Simulation summary

Within PBEsol, ZrAs [Fm-3m] (+0.5% biaxial strain in the (001) plane) is found to have an average volume per atom of 20 Å³ per atom. Experimentally, unstrained ZrAs (P63/mmc) has a volume of 20.16 Å³/atom (diffraction).